Calculated properties

MACE-MPA-0 (machine-learned potential) predicts that Ba₂HgB₂O₆ [#166] has an atomic volume of 14.7 Å^3/atom.

DFT (r2SCAN) gives FeNiSbI [#156] a magnetic moment of 0.51 μB/atom.

DFT (PBE) predicts that Nd₃MnBi₅ [#193] has a cell length a of 9.641 Å and a c-axis length of 6.562 Å. When it is measured, a = 9.544, c = 6.409 Å (193 K, diffraction).

DFT (r2SCAN) gives Sr₂NbTiO₆ [#123] a N(E) within ~0.2 eV of E_F of 0.203 states/eV per atom.

MEAM (force field) predicts that face-centered cubic Pd (-0.5% uniaxial strain along [111]) has a total energy per atom referenced to zero strain of 0.220 meV per atom and a stress along the uniaxial loading direction (positive for tension) of -0.959 GPa.

SevenNet-0 (machine-learned potential) gives MnFe3Ni12 [P4/mmm] (-0.8% biaxial strain in the (001) plane) an atomic volume of 11.0 Å^3/atom.

DFT (PBEsol) predicts that a free-standing 2D crystal of ordered In₀.₅Ga₀.₅Se (+1.5% biaxial strain in its plane) (remark: doubtful) has an electron affinity (EA) of 4.58 eV.

rigid-ion Morse (force field) gives Mg₂TiSiO₆ [#146] (remark: without LO-TO splitting) a highest optical phonon frequency at Γ of 857 cm⁻¹.